First-principles data

We ran optB88-vdW on PbGeBr2I2 (R-3m) and found that its hole conductivity effective mass (directional harmonic mean) is 1.303 m0. When Zr3NbO8 (R-3m) is calculated with SevenNet-0 (machine-learned potential), the G_VRH is 87.84 GPa, the VRH-averaged elastic modulus E is 232.3 GPa, the C11 is 328.3 GPa, the C12 is 142.6 GPa, the C13 is 179.2 GPa and the C33 is 299.7 GPa. We ran DFT (PBEsol) on ordered GeS0.4Se0.6 (Immm) (at 2 GPa) and found that its mean atomic volume is 19.9 Å3/atom. We ran DFT (PBE) on Ti2NbN3 (P-3m1) (+1.5% uniaxial strain along [0001]) and found that its mean atomic volume is 10.0 Å3/atom. We ran DFT (PBE) on V3Nb3CN5 (Cm) and found that its ΔEf is -1.13 eV atom⁻¹. When Ta4OsFe2Ir (R-3m) is calculated with PET-OMat-S (machine-learned potential), the G_VRH is 53.45 GPa, the VRH-averaged elastic modulus E is 148.8 GPa, the C11 is 317.7 GPa, the C12 is 195.3 GPa, the C13 is 177.7 GPa and the C33 is 338.2 GPa. We ran r2SCAN+rVV10 on LiBiWO6 (Imma) and found that its electron effective mass m* is 0.76 m0. We ran r2SCAN meta-GGA on B2NP (P3m1) (+1% uniaxial strain along [1-100]) and found that its calculated band-gap energy is 0.66 eV. When Pb2ZnS2Se (P3m1) is calculated with PET-OMAD-S (machine-learned potential), the lowest optical phonon frequency at Γ (imaginary shown as negative) is 39.94 cm⁻¹. When ZrRuN2 (P4/mmm) is calculated with MACE-MPA-0 (machine-learned potential), the mean atomic volume is 11.1 Å3/atom. When NaHHf2O5 (Cm) is calculated with DFT (PBE), the calculated min. direct gap is 2.985 eV. We ran PET-MAD-S 1.6 (machine-learned potential) on ordered Sn0.5Ge0.25Si0.25 (Pmm2) and found that its ΔEf is 0.12 eV atom⁻¹. We ran r2SCAN meta-GGA on Rh2CoPtAl4 (P4/mmm) and found that its DOS within ~0.2 eV of EF is 0.342 states/eV per atom, its spin polarisation near the Fermi level is 34.22 % and its largest on-site spin moment is 0.943 Bohr magnetons. When VCr2N3 (P-6m2) is calculated with DFT (PBE), the ΔEf is -0.91 eV atom⁻¹. When AgLiTa2S6 (Cmmm) (at 4.5 GPa) is calculated with DFT (PBEsol), the DOS within ~0.2 eV of EF is 0.193 states/eV per atom. We ran DFT (PBEsol) on K2TaBiO6 (P4/mmm) (at 4 GPa) and found that its mean atomic volume is 13.3 Å3/atom. When Fe4CuNi2 (R-3m) is calculated with DFT (PBE), the ΔEf is 0.10 eV atom⁻¹. When Au4Cu (R-3m) is calculated with EAM (force field), the mean atomic volume is 16.1 Å3/atom. When alpha-MnS (Fm-3m) is calculated with DFT (PBE) (remark: not the ground state), the C12 is 24.16 GPa, the C44 is 37.19 GPa, the largest on-site spin moment is 3.965 Bohr magnetons, the ν_VRH is 0.203, the polycrystalline longitudinal elastic wave velocity vl is 4.951 km s⁻¹ and the polycrystalline transverse sound velocity is 3.023 km s⁻¹. Experiment gives MnS (Fm-3m) a C12 of 74 GPa (NaCl structure), a C44 of 52 GPa (NaCl structure) and an ordered moment of 4.54 μB (powder, for Mn, 4.2 K, neutron diffraction). We ran DFT-LDA on NbMoS4 (Cm) (on the lattice of NbMoSe4) and found that its DOS within ~0.2 eV of EF is 0.440 states/eV per atom. We ran PET-MAD-S 1.6 (machine-learned potential) on Al7P2As5 (R3m) and found that its C44 is 36.57 GPa, its ν_VRH is 0.254, its estimated Vickers hardness (empirical correlation) is 6.287 GPa, its polycrystalline longitudinal elastic wave velocity vl is 6.150 km s⁻¹, its polycrystalline transverse sound velocity is 3.531 km s⁻¹ and its θD from elastic constants is 415.4 K. We ran SevenNet-0 (machine-learned potential) on MgGaAlSe4 (I-4) and found that its ΔEf is -0.90 eV atom⁻¹. When GeSiO4 (P21/c) is calculated with DFT-LDA, the calculated band-gap energy is 2.42 eV. When TiWN2 (R-3m) (at 3 GPa) is calculated with DFT (PBEsol), the calculated band-gap energy is 0.00 eV. We ran PET-MAD-S 1.6 (machine-learned potential) on HfZrC2 (R-3m) (-2% biaxial strain in the (0001) plane) and found that its lowest optical phonon frequency at Γ (imaginary shown as negative) is 142.0 cm⁻¹. When Cd2HgSe3 (I-4m2) is calculated with SevenNet-0 (machine-learned potential) (remark: without LO-TO splitting), the maximum zone-center phonon frequency (no LO-TO splitting) is 169 cm⁻¹. We ran optB88-vdW on a free-standing 2D crystal of CoBr2 (+2.4% uniaxial strain along a shortest lattice vector) and found that its work function is 5.95 eV. We ran DFT (PBEsol) on CaMgW2O8 (I-4) and found that its cell parameter a is 5.111 Å, its unit-cell parameter c is 10.87 Å, its D_calc is 6.549 g/cm³ and its avg. NN distance rNN is 1.893 Å. When BaSnF6 (P2/m) is calculated with DFT (PBE), the ΔEf is -2.75 eV atom⁻¹. We ran r2SCAN meta-GGA on rock-salt CaSe (Fm-3m) and found that its mean atomic volume is 26.2 Å3/atom. When GeS2 (Ibam) is calculated with r2SCAN+D3(BJ), the electron effective mass m* is 0.64 m0. When Nb2Se5 (Pbam) is calculated with DFT (PBEsol), the calculated min. direct gap is 0.282 eV.